Simulation summary

TlBaScBr6 (P2_1, No. 4) by r2SCAN+rVV10 -> V/N 32.2 A^3/atom
MoO2S (Amm2) by r2SCAN+D4 -> V/N 17.3 A^3/atom
Ca3Ni7B2 (R-3m) by DFT (r2SCAN) -> V/N 13.2 A^3/atom; vs measured: volume 13.71 Å³/atom (diffraction)
LiHCl2 (R-3m, No. 166) by DFT (r2SCAN) -> V/N 18.1 A^3/atom
Na5Hg3 (P6_3/mcm, No. 193) by r2SCAN+rVV10 -> V/N 26.5 A^3/atom
sodium tetrachloropalladate (Na2PdCl4) (C2/m, No. 12), no spin by DFT (r2SCAN) -> V/N 24.4 A^3/atom; vs measured: Na2PdCl4 (P4/ncc): volume 24.56 Å³/atom (diffraction)
CsTaS3 (P63mc) by DFT (r2SCAN) -> V/N 28.8 A^3/atom
SbI2 (P4/nbm, No. 125) by r2SCAN+D4 -> V/N 41.0 A^3/atom